Simulation summary

| Formula | Space group | Case | Functional | Result | experiment |
|---|---|---|---|---|---|
| AgTiZn | P6̄m2, #187 | - | SevenNet-0 (machine-learned potential) | c44 22.93 GPa; Voigt-Reuss-Hill Poisson ratio ν_VRH 0.399; aggregate compressional wave velocity VP 4.269 km s⁻¹; isotropic aggregate VS 1.752 km s⁻¹; ΘD (elastic) 231.7 K | - |
| Al₃GeO₈Sc | Cm, #8 | - | MACE-MPA-0+D3(BJ) (machine-learned potential) | ΘD (elastic) 699.7 K | - |
| FrTl2TaO4 | I-42m | - | DFT-HSE06 | minimum optical phonon frequency ω_min at the Γ point (imaginary modes negative) -54.40 cm^-1 | - |
| CaCdAl8O14 | C2 | +1.5% uniaxial strain along [010], other dimensions held | DFT-PBEsol | E_strain 1.784 meV/atom; longitudinal stress in uniaxial tension (+) or compression (−) 3.100 GPa | - |
| TaWN2 | Pmc21 | on the lattice of TaNbN2 | DFT-r2SCAN | N(E) within ~0.2 eV of EF 0.537 states/eV per atom | - |
| Sr2PbO4-type Cd₂O₄Sn | - | -2.4% biaxial strain in the (100) plane | DFT-r2SCAN | average volume per atom 12.3 Å³ per atom | unstrained Cd2O4Sn (Pbam): volume 12.51 Å³/atom (diffraction) |
| PbSn₂Te₃ | P3̄m1, #164 | - | B3PW91 | computed bandgap energy 0.81 eV | - |
| Co2CdGe2 | P-3m1 | - | HISS | N(E) within ~0.2 eV of EF 0.389 states/eV per atom | - |